Computed values

formula, space group, case, lab value, functional, remark, calculated direct band gap [eV]
hexagonal WMoTe4, P-6m2, -, -, GW (G0W0@PBE), -, 1.197
wurtzite InP, P63mc, -, "InP (P63mc): band gap = 1.42 eV (nanostructure, 300 K, photoluminescence)", DFT (PBE), -, 0.858
monoclinic Cd4S3Se, Cm, -4.5% (001) biaxial strain, -, r2SCAN+D3(BJ), -, 1.193
rhombohedral cesium hexafluorobismuthate, R-3, +1% (0001) biaxial strain, -, GW (G0W0@PBE), -, 6.492
orthorhombic SnGeSeTe, Pmc2_1, -2% (100) biaxial strain, -, DFT (LDA), -, 0.481
GaAl3O6, R3, -0.75% biaxial strain in the (0001) plane, "GaAl3O6 (alloy, R-3c): band gap = 7.88 eV (film, XPS energy-loss onset)", DFT (LDA), -, 5.338
hexagonal-diamond Ge, P63/mmc, -, -, r2SCAN+rVV10, doubtful: the gap is so narrow that the bands may be crossed or inverted, 0.064
rhombohedral BTO, R3m, -, "BaTiO3 (tetragonal, P4mm): smallest direct gap = 3.05 eV (single crystal, 298 K, from k^2 extrapolation, optical absorption edge)", GW (G0W0@LDA), -, 4.170
rutile-type silicon dioxide, -, "+3% strain along the [100] axis, no transverse cell relaxation", "unstrained SiO2 (P42/mnm): optical gap = 8.75 eV (single crystal, 290 K, optical absorption threshold)", GW (G0W0@PBE), -, 7.460
trigonal Ga4TeSeS2, P3m1, +1.5% (0001) biaxial strain, -, HSE06@PBE, -, 0.859
magnesite (magnesium carbonate), R-3c, uniaxially strained by +3.6% along [11-20], -, HSE06@PBE, -, 7.602
trigonal Li2RhGaO4, P-3m1, in the unit cell of Li2RhScO4, -, DFT (PBEsol), -, 0.272
orthorhombic hafnium titanate, Pmmn, -, -, DFT (PBE), -, 2.299
YAgO2, P63/mmc, +1.2% biaxial strain in the (0001) plane, -, HSE06@PBE, -, 4.279
Si, I-43m, +3.6% uniaxial strain along [001], "unstrained Si (diamond, Fd-3m): smallest direct gap = 3.45 eV (single crystal, onset of direct transitions)", GFN1-xTB (tight binding), -, 0.834
tetragonal CsRbPb2F6, P4/mmm, -, -, DFT (PBE), -, 3.073
monoclinic NbReS2Se2, Cm, -, -, r2SCAN+rVV10, -, 1.356
monoclinic La2TaNbO8, P2, -, -, DFT (r2SCAN), -, 4.163
GST124, -, "two-dimensional (2D) nanosheet, under an in-plane biaxial strain of +3%", -, DFT (PBE), doubtful: the gap is so narrow that the bands may be crossed or inverted, 0.343
InAlPAs, P3m1, -, -, RPBE, -, 0.617
wurtzite ZnS, P63mc, -0.5% uniaxial strain along [0001], "unstrained ZnS (2H, P63mc): band gap = 3.91 eV (2 K, gap at Gamma)", HSE06@PBE, -, 3.246
MgZnSn2O6, R3, +1.2% biaxial strain in the (0001) plane, -, HSE06@PBE, -, 3.750
orthorhombic gallium(III) nitride, Fmm2, -, "GaN (hexagonal, P63mc): band gap = 3.5 eV (0 K)", GW (G0W0@PBE), -, 2.674
monoclinic Si4Ge3Sn, Pm, -, -, hybrid DFT (HSE06), -, 0.706